Calculated properties

TeSe (P4/nmm, #129) (wavelength: 633, thickness: 10) was studied in r²SCAN, from the optical spectrum, where its Drude plasma frequency equals 5.43 eV.
Within r²SCAN+U, Ge<sub>2</sub>V<sub>2</sub>O<sub>7</sub> (C2/c, #15) is found to have a mean atomic volume of 12.7 Å³/atom.
In the lab, NiAs2O6 (P-31m) shows an ordered moment of 2.11 μB (for Ni, neutron powder diffraction). Within r²SCAN+U+rVV10, NiAs<sub>2</sub>O<sub>6</sub> (P-31m, #162) is found to have a maximum on-site magnetic moment of 1.75 Bohr magnetons, a net magnetization of 0.00 T and an energy change from FM to the most stable non-FM ordering of -7 meV per magnetic atom.
KAu<sub>5</sub>Ga<sub>8</sub> (P-3m1, #164) was studied in r²SCAN, where its total magnetic moment per atom equals 0.00 μ_B/atom.
Within r²SCAN+rVV10, KAsTeS (Cc) is found to have a formation energy of -0.66 eV per atom.
zeta-Ta<sub>4</sub>C<sub>3</sub> (R-3m, #166) (spin-orbit: if heavy) was studied in the Boltzmann equation for a metal (r²SCAN, scaled by Ziman's formula, with PBEsol's spin-orbit correction), where its phonon-limited resistivity at 77 K from the Ziman formula (r2SCAN, including any spin-orbit correction) equals 3.10 μΩ-cm.
barium disilicate (Pnma, #62) was studied in r²SCAN+rVV10, where its dn_avg/dP equals 6.46 10⁻³ per GPa, its maximum stress-optic coefficient equals 4.00 per TPa, its highest AO figure of merit for longitudinal acoustic waves equals 2.78 10⁻¹⁵ s³/kg and its largest Brillouin scattering figure of merit n⁷p²/ρv equals 101.2 10⁻⁹ m² s/kg.
Within r²SCAN, a (110)-oriented BaSbO<sub>3</sub> surface (Fm-3m, #225) is found to have a surface energy per unit area of 0.53 J m-2.
Ca2Cd9Zn8 (R-3m) was studied in r²SCAN, where its theoretical density equals 7.13 g/cm³, its cohesion energy equals 1.44 eV per atom and its density of states at the Fermi energy equals 0.341 per eV per atom.
KCdP<sub>3</sub> (P2<sub>1</sub>2<sub>1</sub>2<sub>1</sub>, #19) was studied in HSE, where its calculated bandgap equals 1.81 eV.
Within r²SCAN, NdCrSe<sub>3</sub> (Pnma, #62) is found to have a conduction-band density of states effective mass of 0.49 m₀, a hole DOS mass of 0.64 m₀, a minimum energy separation to the next conduction band for states near the CBM of 0.35 eV, an electron effective mass in the lightest direction of 0.34 m₀, a largest principal value of the conduction-band effective mass tensor of 0.80 m₀ and an energy separation between the CBM and the opposite-spin conduction band edge of 0.00 eV.
Within r²SCAN+rVV10, the (01-15) surface of Bi2SbTe (R-3m) is found to have an electron work function of 4.40 eV.
Within r²SCAN, LaAlTeO6 (P312) (temperature: 300) is found to have a phonon thermal conductivity κ<sub>ph</sub> in the direction where it is highest, from the Boltzmann equation with r2SCAN at room temperature of 8.83 W/m·K, an isotope-pure κ<sub>ph</sub> at room temperature, averaged over directions (BTE, r2SCAN) of 8.34 W/m·K, a four-phonon (4ph) share of scattering among the phonons responsible for heat transport at room temperature from the Peierls–Boltzmann equation in r2SCAN of 3.8 %, a κ-weighted median phonon MFP (r2SCAN, BTE, 300 K) of 29.8 nm, a phononic thermal conductivity κ<sub>ph</sub> parallel to the crystallographic a axis at room temperature from the BTE at the r2SCAN level of 8.83 W/m·K and a lattice thermal conductivity along the b axis at room temperature (BTE, r2SCAN) of 8.83 W/m·K.
Y<sub>2</sub>Hg<sub>9</sub>Ge<sub>4</sub>F<sub>24</sub> (P-1, #2) (wavelength: 633, thickness: 10) was studied in r²SCAN+D4, for the best-conducting or the mean polarisation, where its lowest plasmon excitation energy (polarization-averaged or polarized along the best-conducting direction) equals 4.30 eV.
LiMg<sub>2</sub>AlSe<sub>4</sub> (I-42m, #121) was studied in HSE, where its formation energy equals -1.32 eV per atom.
Ge<sub>2</sub>B<sub>2</sub>As<sub>4</sub>O<sub>13</sub> (Pba2, #32) was studied in HSE, where its calculated smallest direct gap equals 5.66 eV, its calculated band gap including spin-orbit coupling equals 5.66 eV, its theoretical density equals 3.02 g/cm³ and its energy above the convex hull of competing phases equals 22 meV atom⁻¹.
Ni<sub>3</sub>Zn (Pm-3m, #221) was studied in r²SCAN, at 300 K with vibrations, where its V(300 K) from r2SCAN with phonon contributions equals 11.16 Å³/atom.
SrRhAl4Si2 (P4/mmm) (gap: HSE06) was studied in r²SCAN, with independent particles, where its thickness giving an optical density (OD) of 3 at a wavelength of 193 nm equals 51 nm, its refractive index n of the film at 193 nm equals 1.03 and its 193 nm k value of the film equals 2.22.
Within r²SCAN, La<sub>2</sub>Sc<sub>3</sub>O<sub>7</sub> (C2/m, #12) is found to have a total magnetic moment per atom of 0.00 μ_B/atom.
a (02-21)-oriented Mg<sub>3</sub>Nb<sub>6</sub>O<sub>11</sub> surface (P-3m1, #164) was studied in r²SCAN+rVV10 (remark: may be polar), where its surface energy per unit area equals 2.12 J m-2.
Within perturbation theory (r²SCAN), Ag2MgSiSe4 (I-42m) is found to have an ε<sub>∞</sub> (AMSET input) of 6.3.
NiAs-type MgPo (P63/mmc) was studied in r²SCAN+rVV10, where its modulus of rigidity (G) equals 20 GPa and its Young modulus equals 52 GPa.
Within r²SCAN, phosphoryl nitride (I2<sub>1</sub>2<sub>1</sub>2<sub>1</sub>, #24) is found to have a calculated smallest direct gap of 6.28 eV.
As measured, Cu2V2O7 (phase not stated) has a bulk modulus of 64 GPa. Cu2V2O7 (P21/c) was studied in r²SCAN+U, where its bulk modulus B<sub>0</sub> equals 56 GPa.
Within r²SCAN+U, ferrous oxide (I-4m2, #119) is found to have a total magnetic moment per atom of 0.00 μ_B/atom.
Within r²SCAN, the (1-10) surface of Li3Ni7TiO11 (P1) is found to have a surface energy per unit area of 1.30 J m-2.
Within Boltzmann equation in PET-MAD, on a structure that the potential relaxed and DFT didn't, TlCuO (I-4, #82) (temperature: 300) is found to have a phonon ⟨Γ/ω⟩ at room temperature (MLIP, BTE) of 11.72 %.
a (301)-oriented BiAsSe<sub>3</sub> surface (Pnma, #62) was studied in r²SCAN+rVV10, where its surface energy per unit area equals 0.31 J m-2.
Within HSE, Li3Nd2BiTe2O12 (I41/acd) (remark: 4f levels left out) is found to have a calculated smallest direct gap of 4.54 eV.
Within r²SCAN, Cs2SnBr2Cl4 (I4/mmm) is found to have a mean atomic volume of 33.7 Å³/atom.
Within r²SCAN+rVV10, a (11-20)-oriented ZnInAsTe surface (R3m, #160) is found to have a valence band maximum below the vacuum level of 5.26 eV.
Lu<sub>3</sub>O<sub>4</sub>Br (Cmcm, #63) was studied in r²SCAN, where its formation energy equals -3.59 eV per atom.